DFT results

## titanium dioxide (space group P63/mmc), pressurized to 6 GPa
Buckingham (force field) results
volume per atom: 23.9 Å3/atom
experiment: TiO2 (P42/mnm) at ambient pressure: volume 10.40 Å³/atom (diffraction)

## V3Al (space group P4/mmm)
MACE-MPA-0 (machine-learned potential) results
Voigt–Reuss–Hill shear modulus: 54.54 GPa
Young's modulus (Voigt–Reuss–Hill average): 146.0 GPa
C11: 219.3 GPa
C12: 128.2 GPa
C13: 125.5 GPa
C33: 171.6 GPa

## Al8N4P2SbAs (space group Cm)
PET-OMat-S (machine-learned potential) results
volume per atom: 15.6 Å3/atom

## InGa2BSb4 (space group R3m), pressurized to 1 GPa
hybrid DFT (HSE06) results
mean density of states in a window of roughly ±0.2 eV centred on E_F: 0.035 states/eV per atom

## Lu3In3Se2S4 (space group P1)
DFT (PBEsol) results
incompressibility: 32 GPa

## ordered ZrS0.5Te1.5 (space group P-3m1)
rev-vdW-DF2 results
calculated E_g: 0.00 eV

## Cd3MnS3Se (space group Amm2), +1% biaxial strain parallel to (001)
TASK results
magnetization M: 0.62 μ_B/atom

## LaInS2 (space group R-3m), +1.5% biaxial strain in the (0001) plane
GW (G0W0 from PBEsol) results
calculated minimum direct band gap: 2.530 eV

## Ga2Al6N4Sb3As (space group Cm), uniaxial strain ∥ [010]: +3%
DFT (r2SCAN) results
longest center-to-vertex distance in the Sb coordination polyhedron: 2.992 Å
⟨ε_⊥⟩: -0.605 %

## Sc2PtAl4Sn2 (space group I4/mmm)
DFT (r2SCAN) results
E_form: -0.66 eV per atom

## Cu2GeSe3 (space group Fdd2), at 6 GPa
BEEF-vdW results
mean density of states in a window of roughly ±0.4 eV centred on E_F: 0.111 states/eV per atom

## alpha-strontium metasilicate (space group C2/c), uniaxial strain ∥ [010]: +2.4%
DFT (r2SCAN) results
volume per atom: 15.1 Å3/atom
experiment: unstrained SrSiO3 (C2/c): volume 14.92 Å³/atom (293 K, diffraction)